DFT results

* hexagonal Y6MnBi2 (#189): r2SCAN+rVV10 net moment 0.15 μB per atom
* orthorhombic CaCuO2 (#63): r2SCAN meta-GGA shear modulus 52.5 GPa, Young's modulus 137 GPa, Poisson ratio 0.30, density 4.52 g/cm³, hydrostatic bulk modulus 101 GPa, universal anisotropy index 3.7 [experimental value: CaCuO2 (P4/mmm): bulk modulus 96 GPa]
* AgAlBr4 (P-42c): r2SCAN+rVV10 electron density of states mass 0.34 m_e, effective density of conduction states at 300 K 5e+18 per cm³, distance to the next conduction band 1.49 eV, hole mass 2.0 m_e, hole density of states mass 1.7 m_e, effective density of valence states at 300 K 5.8e+19 per cm³
* tetragonal Lu2Cu2In (#127): r2SCAN meta-GGA elastic constant (C11) 139 GPa, elastic constant (C12) 58.7 GPa, elastic constant (C13) 67.6 GPa, elastic constant (C33) 113 GPa, elastic constant (C44) 58.1 GPa, elastic constant (C66) 40.3 GPa
* Ca3Al2N4 (C2/c): r2SCAN meta-GGA field gradient Vzz (Al) 1.42 ×10²¹ V/m², field gradient's asymmetry (Al) 0.52, quadrupole coupling size (Al) 5.02 MHz, highest NQR line (Al) 1.44 MHz
* monoclinic Fe2VSe4 (#12): r2SCAN meta-GGA elastic constant (C46) 15.3 GPa
* K4MnMo4O15 (P-3): r2SCAN+U net moment 0.00 μB per atom
* tetragonal Ti2NbGe (#123): r2SCAN meta-GGA nearest neighbours (Ti–Ge) 2.76 Å, nearest neighbours (Ti–Nb) 2.81 Å
* orthorhombic InAlSe3 (#36): r2SCAN+rVV10 electron mass (along a) 0.20 m_e, electron mass (along b) 0.24 m_e, electron mass (along c) 0.28 m_e
* triclinic C18H14N2O3 (#2): r2SCAN+rVV10 distance to the next valence band 0.00 eV
* Mg3Zr12Ti (P4/mmm): r2SCAN meta-GGA interband ε2 (0.5 eV) 92, interband ε2 (0.75 eV) 74, interband ε2 (1 eV) 55, interband ε2 (1.25 eV) 42, interband ε2 (1.5 eV) 30, interband ε2 (2 eV) 20
* Ba4N2IBr (R-3m): r2SCAN+rVV10 field gradient Vzz (N) 0.87 ×10²¹ V/m², field gradient's asymmetry (N) 0.00, quadrupole coupling size (N) 0.432 MHz, highest NQR line (N) 0.324 MHz, field gradient Vzz (I) 14.3 ×10²¹ V/m², field gradient's asymmetry (I) 0.00